DFT results

- tetragonal lanthanum iridium germanide LaIrGe3 (I4mm, no. 107), neutral Ir antisite on the Ge site (4-fold site), relative to the pure elements, supercell of 25 atoms: DFT (PBE) E_f 0.90 eV
- hexagonal molybdenum thallium telluride Mo3TlTe3 (10-10) (P63/m, no. 176), slab thickness = 8.2 Å: HSE06 hybrid DFT calculated Eg 0.00 eV
- cubic intermetallic RhAl3 (Pm-3m, no. 221), neutral vacant Rh site, 32-atom supercell, Rh-rich conditions: DFT (PBE) (remark: doubtful: it includes the strain energy of another functional's geometry) E_f 2.26 eV
- 3R-MoSSe (R3m, no. 160), ultrathin sheet, 2-layer stack: LDA (VWN) calculated Eg (direct) 1.159 eV
- orthorhombic intermetallic Ti2Pd3 (001) (Cmcm, no. 63), slab thickness = 9.1 Å: DFT (PBE) (remark: doubtful: it includes the strain energy of another functional's geometry) γ_surf 1.62 J/m²
- TeO3 (R-3c), (11-20) surface, 10.1 Å film: PBE+D4 (remark: doubtful: it includes the strain energy of another functional's geometry) γ_surf 1.17 J/m²
- β-manganese pyrovanadate: SCAN highest spin moment of any atom 4.354 μ_B; vs measured: Mn2V2O7 (alpha, triclinic, P-1): ordered moment 5.19 μB (single crystal, for Mn, 4 K, single-crystal neutron diffraction refinement)
- trigonal tin carbide (11-20) (P3m1, no. 156), slab thickness = 3.6 Å: DFT-LDA calculated Eg 0.36 eV
- tetragonal intermetallic PtCoAl (100) (I4mm, no. 107), slab thickness = 5.5 Å: DFT-LDA E_vac − EF 4.83 eV
- hexagonal yttrium nitride (P63/mmc, no. 194), neutral vacant Y site, periodic cell with 48 atoms: AM05 (remark: doubtful: the moment doesn't fit the electron count, so bands are partly filled on this k-mesh) total spin moment ms of the cell 0.553 μ_B, highest spin moment of any atom 0.036 μ_B
- orthorhombic intermetallic Mg2Hg (Pnma, no. 62), neutral native Hg interstitial, 24-atom supercell, Mg-rich conditions: DFT (PBE) (remark: doubtful: it includes the strain energy of another functional's geometry) E_f 2.55 eV
- cubic magnesium silicide (Fm-3m, no. 225), substitutional Cu impurity at the Mg site, 1 out of 32: r2SCAN meta-GGA unit-cell parameter a 6.315 Å, average nearest-neighbor distance at the 4-coordinate dopant site 2.676 Å, change in average atomic volume -1.072 %
- orthorhombic CoNiGeSi (Pmn21, no. 31): DFT (PBE) mean atomic volume 12.7 Å³/atom
- monoclinic Li2MnFeV2O8 (C2/m, no. 12): DFT (PBEsol) total magnetic moment per atom 0.64 μB/atom
- trigonal MgZn2Si3N6 (P31m, no. 157): PET-OMAD-S (machine-learned potential) E_f -0.74 eV atom⁻¹
- zinc oxide (10-10), slab thickness = 5.7 Å: HSE06@PBE calculated Eg 2.96 eV; vs measured: bulk ZnO (adamantine, P63mc): band gap 3.3 eV (300 K)
- tetragonal manganese cobalt gallium nitride Mn2CoGaN (P4/mmm, no. 123): DFT (PBEsol) total magnetic moment per atom 0.53 μB/atom
- orthorhombic lanthanum orthoantimonate (010) (Pbcn, no. 60), slab thickness = 6.5 Å: DFT (PBEsol) E_vac − E_VBM 5.46 eV
- rhombohedral Al2SeS (R3m, no. 160), ultrathin sheet, 3-layer stack: PBE+D3(BJ) calculated Eg 1.51 eV
- MoNbS2Se2 (P-6m2), Bi substituting for Se, 1 in 8: PET-OMat-S (machine-learned potential) (remark: doubtful: it includes the strain energy of another functional's geometry) energy of substitution 1.42 eV
- ilmenite-type magnesium metagermanate (0001) (R-3, no. 148), slab thickness = 18.6 Å: r2SCAN meta-GGA electron affinity 1.20 eV
- orthorhombic tantalum niobium nitride TaNbN2 (Pmm2, no. 25): DFT (PBEsol) density of states within about 0.4 eV of the Fermi energy 0.093 states/eV per atom, arithmetic mean of the Voigt and Reuss shear moduli 243.1 GPa, polycrystalline Young's modulus (Hill) 592.6 GPa
- rhombohedral gallium indium arsenide GaIn3As4 (R3m, no. 160), substitutional Te impurity at the As site (site 3 of 4), 1 out of 16: DFT (PBE) unit-cell parameter a 4.344 Å, unit-cell edge length c 42.38 Å, average nearest-neighbor distance at the 4-coordinate dopant site 2.859 Å, change in average atomic volume 2.475 %
- orthorhombic W3MoS4Se4 (Pmm2, no. 25), neutral Se antisite on the S site (site 1 of 2), relative to the pure elements, supercell of 24 atoms: PBE+D3(BJ) E_f 0.55 eV
- monoclinic CSi4 (110) (C2/m, no. 12), slab thickness = 9.5 Å: DFT (PBE) mean nearest-neighbor separation 2.118 Å, film thickness (nucleus to nucleus) 9.295 Å, shortest nearest-neighbor distance 1.351 Å
- TaNb3, (110) film, about 12 Å thick, with Ag for the outermost Nb: DFT (PBEsol) density of states within about 0.2 eV of the Fermi energy 0.991 states/eV per atom
- orthorhombic hafnium zirconium titanium nitride Hf2Zr2TiN5 (Immm, no. 71): DFT (PBEsol) unit-cell parameter a 3.162 Å, cell length b 4.477 Å, unit-cell edge length c 15.82 Å, mass density 9.749 g/cm3, mean nearest-neighbor separation 2.219 Å, mean separation ⟨d⟩ between zirconium and its 6 closest neighbors 2.244 Å
- C7Si (P3m1), (11-20) surface, 4.0 Å film: DFT (PBEsol) γ_surf 2.54 J/m²
- monoclinic intermetallic Pt2Ni3Cu (001) (P2/m, no. 10), slab thickness = 12.5 Å: DFT-LDA E_vac − EF 5.79 eV
- monoclinic intermetallic Ni2Cu5 (100) (C2/m, no. 12), slab thickness = 8.2 Å: r²SCAN+rVV10 calculated Eg 0.00 eV
- orthorhombic BaSrZrSnO6 (Pmmm, no. 47): MACE-MPA-0 (machine-learned potential) E_f -2.85 eV atom⁻¹
- hexagonal barium silver arsenide BaAgAs (11-20) (P63/mmc, no. 194), slab thickness = 9.0 Å: MACE-MPA-0 (machine-learned potential) γ_surf 0.68 J/m²